DFT results

With hybrid DFT (HSE06), we obtain for HgSnS2 (space group Amm2) (remark: doubtful: it includes the strain energy of another functional's geometry) a formation enthalpy of -0.10 eV per atom.
Calculations on SnSb₃ (space group Pmm2, #25) with MS-PBEl (remark: doubtful: it relaxed to a cell whose proportions differ from the given one's by over 8%) yield a formation enthalpy of 0.00 eV per atom.
With vdW-DF2, we obtain for CoFe₂Se₄ (space group C2/m, #12) (remark: doubtful) a formation enthalpy of -0.18 eV per atom.
With BEEF-vdW, we obtain for AgS (space group C2/c, #15) a V/N of 21.4 Å3/atom.
With r2SCAN50, we obtain for In3VO7 (space group R3m) a theoretical direct band gap of 7.708 eV.
With GFN1-xTB (tight binding), we obtain for W2MoSe6 (space group P-6m2) (remark: doubtful: it relaxed to a cell whose proportions differ from the given one's by over 8%) a hole eff. mass (directional harmonic avg.) of 0.770 m_e.
Calculations on NbW₄Mo₂ (space group Cm, #8) (+1.5% (001) biaxial strain) with DFT (r2SCAN) yield a longest center-to-vertex distance in the W coordination polyhedron of 3.269 angstrom and a relative change in the (001) interplanar spacing of -1.243 %.
With WC, we obtain for rock-salt BaO (space group Fm3̄m, #225) (shear strain of +4.5% between the [001] and [110] directions) (remark: doubtful) a CBM effective mass of 0.50 m_e. When unstrained BaO (phase not stated) is measured, the electron mass is 0.59 m_e (600 K, Hall mobility).
With PBEsol+DMFT, we obtain for Pt3PdTe8 (space group R-3m) a maximum PM-phase persistent d-shell moment of 0.035 Bohr magnetons, a largest unscreened (instantaneous) d-shell local moment of 0.826 Bohr magnetons and a quasiparticle mass enhancement of 1.007.
With DFT (PBEsol), we obtain for NiGaF5 (space group Immm) a maximum local spin moment of 1.724 Bohr magnetons.
Calculations on Cs₃RbOI₂ (space group Immm, #71) with MACE-MPA-0 (machine-learned potential) yield a formation enthalpy of -1.44 eV per atom.
Calculations on ZnTe with MS-B86bl yield a V/N of 29.0 Å3/atom. In the lab, it shows a volume of 28.08 Å³/atom (diffraction).
With DFT (r2SCAN), we obtain for FeNi₂Te₄ (space group C2/m, #12) a net magnetization of 0.22 μB per atom.
Calculations on Cu₂InAlSe₄ (space group Aem2, #39) with DFT (r2SCAN) yield a ρ of 5.246 g/cm³, a nearest-neighbor distance averaged over all atoms of 2.422 angstrom, an a of 8.073 angstrom, a cell parameter along the b axis of 8.094 angstrom and a lattice constant c of 11.33 angstrom.
With hybrid DFT (HSE06), we obtain for LiAgB₂S₄ (space group I4̄, #82) (shear strain of +3.38% between the [110] and [001] directions) a nearest-neighbor distance averaged over all atoms of 2.068 angstrom, a minimum distance from Li to its nearest neighbors of 2.441 angstrom and a longest center-to-vertex distance in the Li coordination polyhedron of 2.465 angstrom.
Calculations on As₂NbTe₃ (space group P3̄m1, #164) with MS2 yield a theoretical energy band gap of 0.00 eV.